Computed values

compound	symmetry	theory	remark	result	measured
MnRu2CoGe2	P3m1	DFT (PBEsol)	-	heat of formation -0.2 eV per atom	-
cubic niobium nitride	-	DFT (r2SCAN)	doubtful: the cell's symmetry or starting geometry may have kept it from a lower structure	cell volume per atom 11 Å^3/atom	volume = 10.52 Å³/atom (diffraction)